Calculated properties

According to v2-sregTM, Hf3C2O (space group C2/m) has a N(E) within ~0.4 eV of E_F of 0.237 states/eV per atom.

At the GGA-PBEsol level, a neutral Xe interstitial in RaMnTeO6 (space group P312) (27-atom cell) shows a computed largest energy gap near the Fermi level of 0.577 eV and a computed energy gap between occupied and unoccupied states of 0.577 eV.

According to r²SCAN, the (110) surface of CoNiCuAl (space group F-43m) (6.0 Å film) (remark: doubtful) has a workfunction of 4.73 eV.

According to r²SCAN, a neutral N monovacancy (V_N) (site 3 of 4) in Ga3Al3N4P2 (space group P3m1) (36-atom simulation cell) has an average outward relaxation of the first-neighbor shell around the defect of -0.065 Å and a maximum host-atom displacement of 0.132 Å.

According to r²SCAN, ScPd6Pb2 intermetallic (space group P-62m) has a bulk modulus K of 120 GPa.

According to GGA-PBEsol, Pb substituting for As in LiRaAgAs2 (space group I-4m2) (1 in 10) has a substitution energy of 0.95 eV.

At the PET-OMat-S+D3(BJ) (machine-learned potential) level, Rb2NiBi2 (space group Cmcm) shows an elastic Debye temperature θ_D of 126.1 K.

According to GGA-PBEsol, a neutral I antisite on the Na site (I_Na) in sodium indium gallium iodide (NaIn2GaI4) (space group P2/m) (32-atom simulation cell) has an average outward relaxation of the first-neighbor shell around the defect of 0.405 Å and a maximum host-atom displacement of 0.474 Å.

According to optPBE-vdW, ZrPt8 intermetallic (space group C2/m) has a N(E) within ~0.4 eV of E_F of 0.833 states/eV per atom.

According to PBEsol+D3(BJ), silver copper sulfide (AgCuS6) (space group C2/m) has a N(E) within ~0.2 eV of E_F of 0.343 states/eV per atom.

According to HSE, a (10-10)-oriented slab of LaPtPdIn intermetallic (thickness ≈ 8 Å, Y substituted for the outermost La) has a N(E) within ~0.2 eV of E_F of 0.486 states/eV per atom.

At the HSE level, the (010) face of magnesium mercury sulfide (MgHgS2) (space group Cm) (4.1 Å thick film) shows an E_surf of 0.32 J/m².

According to HSE12s, As substituting for Ge (next to 1 C) in Ge5Si9C2 (space group Pmm2) (1 in 20) has a N(E) within ~0.4 eV of E_F of 0.083 states/eV per atom.

At the HSE level, the (110) surface of MgLaZnIn (space group F-43m) (12.8 Å film) shows a computed energy gap of 0.00 eV.

At the LDA (VWN) level, Pt substituting for Co in LaCoIr (space group Imma) (25% Pt) shows a N(E) within ~0.4 eV of E_F of 1.001 states/eV per atom.

According to rMS-RPBEl, 6R-TaSe2 (space group R3m) has a N(E) within ~0.4 eV of E_F of 0.541 states/eV per atom.

At the HSE level, the (100) face of CsIO3 (space group Pmn21) (13.1 Å thick film) shows an E_surf of 0.18 J/m².

At the GGA-PBEsol level, the (110) surface of HfRhCuZn (space group F-43m) (10.9 Å film) shows a workfunction of 4.28 eV.

At the r2SCAN+rVV10 level, a neutral Bi monovacancy (V_Bi) in La3Sn4Bi intermetallic (space group I4/mcm) (32-atom host supercell, chemical potentials taken from the elemental phases) (remark: doubtful: it includes the strain energy of another functional's geometry) shows a formation energy E_f of 1.97 eV.

According to r²SCAN, Sn-site Ge (Ge_Sn) in CaPd4In2Sn intermetallic (space group R-3m) (doped with 25% germanium) has a N(E) within ~0.4 eV of E_F of 0.342 states/eV per atom.

According to r2SCAN+D3(BJ), a neutral Ge interstitial (Ge_i) in Ge2VF8 (space group C2/m) (33-atom host supercell, chemical potentials taken from the elemental phases) has a formation energy E_f of -0.34 eV.

At the r²SCAN level, a neutral Pt vacancy in RuPt (space group R-3m) (32-atom cell) shows an average outward relaxation of the first-neighbor shell around the defect of -0.058 Å and a maximum host-atom displacement of 0.096 Å.

Measurements on Cu3Sn (Cmcm) find a band gap of 0 eV (metallic, no gap). According to HSE, Cu3Sn (space group Pm-3m) has a computed energy gap of 0.00 eV.

At the TPSS level, the (110) face of cesium lead iodide (CsPbI3) (space group Cmcm) (9.0 Å thick film) shows a computed energy gap of 2.73 eV.

At the GGA-PBEsol level, Ni3Sn2 intermetallic (space group R-3m) (remark: without LO-TO splitting) shows a highest Γ-point phonon frequency of 271 cm^-1.

According to r²SCAN, the (100) face of InAl2NP2 (space group Imm2) (5.6 Å thick film) has a computed energy gap of 1.31 eV.

At the HSE level, indium gallium telluride (InGaTe3) (space group C2) shows an atomic volume of 35.1 Å^3/atom.

According to r²SCAN, Pt-site Pd (Pd_Pt) in PtCu3 intermetallic (space group Pm-3m) (1 of 8 replaced) has a length of lattice vector a of 3.682 Å, a mean distance between the dopant and its 12 nearest neighbours of 2.603 Å and an atomic volume change ΔΩ/Ω_0 of -0.107 %.

According to optPBE-vdW, the (110) face of Ba2Sr6Ca intermetallic (space group C2/m) (10.8 Å thick film) has a workfunction of 2.56 eV.

According to TASK, Fe substituting for Mn (site 2 of 2) in MnP4 (space group Cc) (1 in 8) has a total spin magnetic moment of the cell of 1 μB and a largest single-site spin moment (m_max) of 1.065 μB.

According to r²SCAN, a neutral Se monovacancy (V_Se) (next to 3 Mg and 1 Mn) in barium magnesium manganese selenide (BaMg2MnSe4) (space group Cmcm) (32-atom simulation cell) has a total spin magnetic moment of the cell of 0.000 μB and a largest single-site spin moment (m_max) of 4.510 μB.

At the GGA-PBEsol level, the (101) face of sodium thallium oxide (NaTlO2) (space group I41/amd) (4.3 Å thick film) shows an ionisation energy of 4.80 eV.